Formula, Space group, Case, Theory, Volume [Å³/atom], experiment
Ba2ZrTiO6, Fm-3m, -, optB88-vdW, 14.1, -
ordered Sc0.5In0.5N, I41/amd, -0.75% equibiaxial strain in (001), PET-MAD-S 1.6+D3(BJ) (machine-learned potential), 11.7, -
PdPtF6, R-3, +1% uniaxial strain along [0001], r2SCAN meta-GGA, 13.2, unstrained PdPtF6 (R-3): volume = 13.11 Å³/atom (diffraction)
Sn2Hg2ZnS5, I-4m2, -, DFT (PBEsol), 26.2, -